DFT results

La2HfN2O2 (space group P-6m2, #187)
functional: r²SCAN
density: 7.630 g/cm³
mean distance to the nearest neighbour: 2.272 Å
lattice constant a: 3.596 Å
lattice constant c: 10.03 Å
mean distance from the O site to its 4 nearest neighbours: 2.347 Å

lithium metatantalate (space group Cmcm, #63)
functional: PBEsol
density: 5.606 g/cm³
mean distance to the nearest neighbour: 1.903 Å
lattice constant a: 6.590 Å
lattice constant b: 7.525 Å
lattice constant c: 5.636 Å
shortest distance from Ta to another atom: 1.795 Å
experiment: LiTaO3 (R3c): density 7450 kg/m³ (single crystal, trigonal 3m)

corundum-type In2O3 (space group R-3c)
functional: PBE
density: 6.952 g/cm³
mean distance to the nearest neighbour: 2.157 Å
lattice constant a: 5.579 Å
lattice constant c: 14.76 Å
shortest distance from In to another atom: 2.157 Å
experiment: density 7.311 g/cm³ (hexagonal), a = 5.487, c = 14.51 Å (α, corundum)

hcp metallic silver
functional: PBEsol
density: 10.76 g/cm³
mean distance to the nearest neighbour: 2.848 Å
lattice constant a: 2.848 Å
lattice constant c: 4.737 Å
shortest distance from Ag to another atom: 2.848 Å
experiment: a = 2.93, c = 4.79 Å (diffraction); Ag (Fm-3m): density 10.5 g/cm³ (bulk)